DFT results

At the PET-OMat-S+D3(BJ) (machine-learned potential) level, orthorhombic GeSi2O6 (space group C222) (uniaxial strain ε = +1% along [100]) shows an average volume per atom of 14.7 A^3/atom. According to PET-OMat-S (machine-learned potential), MgCuBi (space group P4/nmm) has an average volume per atom of 21.7 A^3/atom. At the MEAM (force field) level, tetragonal Fe9Co5Ni2 (space group P4/mmm) (uniaxial strain ε = -2.4% along [100]) shows an average volume per atom of 11.6 A^3/atom. At the GGA-PBEsol level, monoclinic TaNb3P4 (space group Cc) (Cc ordering, 38% unlike pairs) shows an average volume per atom of 15.5 A^3/atom. At the LDA level, monoclinic GeCO4 (space group C2) (at 5 GPa) (remark: doubtful: it relaxed to a cell whose proportions differ from the given one's by over 8%) shows an average volume per atom of 11.4 A^3/atom. According to LDA, hexagonal SnMoSe4 (space group P-6m2) (under biaxial strain of +0.75% in the (0001) plane) has an average volume per atom of 21.7 A^3/atom. At the GGA-PBE level, Ag11CuSn4 (space group Pm) (-3% biaxial strain in the (001) plane) shows an average volume per atom of 18.8 A^3/atom. According to PET-OMat-S (machine-learned potential), orthorhombic IrPtSi2 (space group Pmn21) has an average volume per atom of 14.9 A^3/atom. According to WC, tetragonal CsPbBr2Cl (space group P4/mmm) (under biaxial strain of +0.8% in the (100) plane) has an average volume per atom of 39.9 A^3/atom. At the GGA-PBEsol level, orthorhombic Ga4As3Bi (space group Pmm2) shows an average volume per atom of 24.7 A^3/atom. At the GGA-PBE level, tetragonal Ta2Se8I (space group I422) (under biaxial strain of -0.8% in the (001) plane) shows an average volume per atom of 27.7 A^3/atom. According to PBE+D3, β-Si3N4 (space group P63/m) (under biaxial strain of +1.6% in the (0001) plane) has an average volume per atom of 10.8 A^3/atom. As measured, unstrained Si3N4 (P63/m) has a volume of 10.39 Å³/atom (200 K, diffraction).